Calculated properties

[r²SCAN] YHfN (space group R-3m): average surface energy γ_avg of the Wulff particle = 1.30 J/m², flatness of the Wulff construction = 1.24, elongation of the crystal's equilibrium form = 1, sphericity (Wulff construction) = 0.89, energy of formation of a 5 nm nanocrystal = -1.057 eV/atom
[r²SCAN] TbCuSi (terbium copper silicide) (space group P63/mmc), nitrogen in an interstitial position (N(i)) (remark: 4f moments left out): net spin moment change of the simulation cell after inserting one nitrogen atom = 0.00 μB
[LDA] LaPt4Hg (space group F-43m), (100) surface: surface formation energy = 1.71 J/m²
[HSE06] Sr3PbS4 (strontium lead sulfide) (space group R-3m): theoretical minimum direct band gap = 2.90 eV, theoretical electronic band gap E_g with SOC included = 2.52 eV
[HSE06+D3] AgI-IV: theoretical band gap = 2.27 eV; vs observed: AgI (P63mc): band gap 2.8 eV
[r²SCAN] AsHf12Li24N23 (space group R3): magnetic moment per atom = 0.00 μB/atom
[PBEsol] GeNNi3 (space group Cmcm), (130) slab, spin polarization neglected: surface formation energy = 0.63 J/m²
[r²SCAN+U+rVV10] TlFe(CO3)(SeO3) (space group R-3): magnetic moment per atom = 0.00 μB/atom
[PBEsol] Os3IrAl5Si (space group P4mm): E_form = -0.59 eV/atom
[r²SCAN] ScTiN (scandium titanium nitride) (space group R-3m), (10-17) slab: work function φ = 3.18 eV
[r²SCAN] intermetallic LiZrNiIn (space group F-43m): crystal density = 7.17 g/cc, signed distance to the hull of all other phases (positive above) = 15 meV atom⁻¹, E_coh per atom = 4.04 eV/atom
[r²SCAN] Na2O5Si2 (space group I-4): volume per atom = 15.7 A^3/atom; vs observed: Na2O5Si2 (P21/c): volume 13.64 Å³/atom (diffraction)
[r²SCAN] Ti4Co7Ge (titanium cobalt germanide) (space group P-3m1): theoretical band gap = 0.00 eV
[PBE0] CrTaO4 (chromium tantalum oxide) (space group I41md): site magnetic moment (max.) = 2.46 μB, μ_0M = 0.00 T, min(E_non-FM) − E_FM = -1 meV per magnetic atom
[r²SCAN] intermetallic Re3Ir4 (space group P63/m), (0001) slab: surface formation energy = 2.94 J/m²
[r²SCAN] intermetallic Pt2CuSn4 (space group R-3m), (10-14) slab: surface formation energy = 0.81 J/m²